Simulation summary

Formula & Space group & observed & Theory & Result \\
\hline
Ta2CrO5N & Cmmm, #65 & - & r2SCAN+U & m_h* along b 3.8 m₀; a-axis hole effective mass 4.3 m₀; c-axis hole mass m_h,c 43 m₀ \\
Cu2Au8Al3 & Cmmm & - & r2SCAN meta-GGA & NN Au–Al separation 2.60 Å; NN Cu–Au separation 2.62 Å \\
AuY4PSe2 & P2/m, #10 & - & r2SCAN meta-GGA & interband ε_2 at 3 eV 7.2; interband ε_2 at 5 eV 7.6 \\
V2CrGaO6 & R3, #146 & - & r2SCAN+U & electron density-of-states effective mass 2.3 m₀; CB effective density of states at 300 K 9e+19 cm^-3; E(next same-spin CB) − E(lowest CB) 0.26 eV; energy distance to the bottom of the conduction band of opposite spin 1.06 eV; valence-band hole effective mass 6.5 m₀; m_dh* 8.5 m₀ \\
Al3Ru4Mo & P4/mmm, #123 & - & r2SCAN meta-GGA & perceptual lightness L* 78; CIELAB a* -2; CIELAB b* 0.00; CIELAB chroma C* 2 \\
Cu2MgSiS4 & I-42m & - & r2SCAN shifted to the HSE06 gap & long-wavelength refractive index 2.39; electronic dielectric constant 5.71; refractive index at 589 nm 2.51; long-wavelength birefringence 0.059; double refraction for 589 nm light 0.076; Abbe number 15 \\
sodium tetrafluoroaluminate & P21/c, #14 & - & r2SCAN with spin–orbit coupling & spin splitting ΔE_VB 0.00 meV; valence-band spin-splitting constant 0.00 eV Å; spin-splitting energy ΔE (CB) 0.00 meV; conduction-band spin-splitting constant α 0.00 eV Å \\
Cr2VSi6 & C222, #21 & - & r2SCAN meta-GGA & magnetization 0.11 T; spin polarization at the Fermi level -81 % \\
EuK3F7 & Cm, #8 & - & r2SCAN shifted to the HSE06 gap & calculated optical absorption onset relative to E_g 0.10 eV; absorption threshold for vertical transitions at α = 10 μm⁻¹ 1.59 eV; photovoltaic efficiency limit of a 0.5 μm film from direct optical transitions 29.1 % \\
SnRhTi & P-62m, #189 & - & r2SCAN meta-GGA & N_3d(E_F) of Ti in states/(eV·Ti atom) 0.60; N_4d(E_F) of Rh in states/(eV·Rh atom) 0.29; N_5s(E_F) of Sn in states/(eV·Sn atom) 0.025; N_5p(E_F) of Sn in states/(eV·Sn atom) 0.056 \\
ZnAuSr & P-6m2, #187 & - & r2SCAN meta-GGA & calculated band gap with SOC 0.00 eV \\
lithium iodide & Fm-3m, #225 & longitudinal speed of sound 2.85 km/s (298 K), transverse speed of sound 1.608 km/s (isotropic speed), Debye temperature 176 K (from elastic constants) & r2SCAN+rVV10 & bulk modulus divided by modulus of rigidity 1.49; longitudinal wave speed c_L 3.20 km/s; transverse elastic wave velocity v_t 1.91 km/s; Debye velocity 2.11 km/s; characteristic Debye temperature Θ 211 K; minimum lattice thermal conductivity 0.44 W m⁻¹ K⁻¹ \\